DFT (LDA) predicts that CoNiSi$_2$As$_2$ [R3m] has a near-Fermi-level density of states (DOS, window half-width ≈ 0.2 eV) of 0.428 states/eV per atom. rev-vdW-DF2 predicts that NiGa$_2$S$_4$ [C2/m] has a volume of 19 Å³/atom. DFT-r2SCAN gives SiPb [P63mc] (at 2 GPa) a near-Fermi-level density of states (DOS, window half-width ≈ 0.2 eV) of 0.033 states/eV per atom. DFT-PBE predicts that HfZrTi$_2$O$_8$ [Pm] ((001) plane strained biaxially by -1%) has a longest O bond length in the first coordination shell of 2.147 Å and an out-of-plane strain normal to (001) of 1.207 %. DFT-PBE gives CsInOS [Pmm2] a volume of 28 Å³/atom. DFT-r2SCAN predicts that Nb$_2$InC MAX phase ((11$\bar{2}$0) plane strained biaxially by +1.5%) has a volume of 16 Å³/atom. PBE0@PBE predicts that ordered Ge$_{1.5}$Si$_{1.5}$N$_4$ [C2] ((010) plane strained biaxially by +2.4%) has a theoretical E$_g$ of 4.6 eV. WC predicts that δ-TiH$_2$ [Fm$\bar{3}$m] (-2.25% (110) biaxial strain, out-of-plane dimension fixed) has a near-Fermi-level density of states (DOS, window half-width ≈ 0.2 eV) of 0.531 states/eV per atom and a ⟨v$_F$⟩ of 1.992 10⁵ m/s. DFT (LDA) gives tetragonal BaTiO3 [P4mm] (-1% biaxial strain in the (100) plane) a theoretical direct gap E$_g$,dir of 2.221 eV. Experiment gives unstrained BaTiO3 (tetragonal, P4mm) a smallest direct gap of 3.13 eV (single crystal, 298 K, from k^2 extrapolation, optical absorption edge). PET-OMat-S (machine-learned potential) predicts that Cs$_2$YAsSe [P$\bar{6}$m2] (+2.4% uniaxial deformation along [11$\bar{2}$0]) (remark: doubtful: it relaxed to a cell whose proportions differ from the given one's by over 8%; without LO-TO splitting) has a highest Γ-point phonon frequency of 221 1/cm. MACE-MPA-0 (machine-learned potential) predicts that SnCdTe$_2$ [C2/m] (in the SnGeTe$_2$ lattice) (remark: without LO-TO splitting) has a highest Γ-point phonon frequency of 115 1/cm. DFT-PBEsol gives In$_2$CuSn [Fm$\bar{3}$m] a volume of 22 Å³/atom. MS2 predicts that InGaAlP$_3$ [Imm2] (remark: doubtful: it includes the strain energy of another functional's geometry) has an E$_{form}$ of -0.5 eV per atom. DFT-r2SCAN gives ordered Mg$_{0.375}$Zn$_{0.625}$S [Pm] ((100) plane strained biaxially by +1%) a CBM effective mass of 0.22 m_e. DFT (LDA) gives MgS [P6$_3$mc] a volume of 22 Å³/atom. Measurements on MgS (Fm-3m) find a volume of 17.61 Å³/atom (diffraction). rVV10 gives ZnIn$_2$P$_2$I$_2$ [R3m] a near-Fermi-level density of states (DOS, window half-width ≈ 0.4 eV) of 0.340 states/eV per atom. DFT (LDA) gives FeZnAsCl [Cm] (+2.4% biaxial strain in the (001) plane, other dimensions held) a total magnetic moment per atom of 0.0 μB per atom. DFT-PBE predicts that W$_3$MoSe$_7$Te [Cm] (under +2.25% shear between [001] and [010]) has a theoretical direct gap E$_g$,dir of 1.155 eV. DFT-PBE gives B1 NdS ((001) plane strained biaxially by +1%) a mass density of 5.950 g cm⁻³, a mean distance to the closest neighbouring atom of 2.885 Å, a shortest S nearest-neighbour distance of 2.885 Å, a longest S bond length in the first coordination shell of 2.920 Å and an out-of-plane strain normal to (001) of -0.240 %. As measured, unstrained NdS (cubic, Fm-3m) has a density of 6.36 g/cm³ (theoretical density). SevenNet-l3i5 (machine-learned potential) predicts that Pb2ScTaS6 [C2/m] has an E$_{form}$ of -1.0 eV per atom. DFT-PBEsol predicts that rocksalt PbSe has a Voigt–Reuss–Hill shear modulus of 30.56 GPa, a Young's modulus E in the Hill approximation of 77.46 GPa, an elastic stiffness constant C$_{11}$ of 142.5 GPa, an elastic stiffness constant C$_{12}$ of 12.07 GPa and an elastic stiffness constant C$_{44}$ of 17.38 GPa. Experimentally, PbSe (Fm-3m) has a shear modulus of 25.9 GPa (clausthalite), a Young's modulus of 64.8 GPa, a C11 of 123.7 GPa (rock salt, 298 K), a C12 of 19.3 GPa (300 K) and a C44 of 15.9 GPa (300 K). DFT-PBEsol gives ZrTiO4 [C2/m] (+1.5% biaxial strain in the (010) plane) a length of lattice vector a of 12.89 Å, a b-axis lattice constant of 3.820 Å, a length of lattice vector c of 6.865 Å, a mass density of 4.173 g cm⁻³, a mean distance to the closest neighbouring atom of 1.909 Å and a shortest O nearest-neighbour distance of 1.758 Å. As measured, unstrained ZrTiO4 (orthorhombic, Pbcn) has a density of 5.15 g/cm³ (theoretical density from unit cell). DFT-r2SCAN predicts that spinel Y$_2$CdS$_4$ [Fd$\bar{3}$m] (+3% (001) biaxial strain, out-of-plane dimension fixed) has a lowest zone-center optical phonon frequency (negative if imaginary) of 64.78 1/cm, an average ε$_∞$ of 5.442 and a static refractive index n(0) averaged over directions of 2.333. PET-OMat-S (machine-learned potential) predicts that Al$_3$Ni$_2$ [R$\bar{3}$m] (+1% uniaxial deformation along [0001]) has a volume of 14 Å³/atom.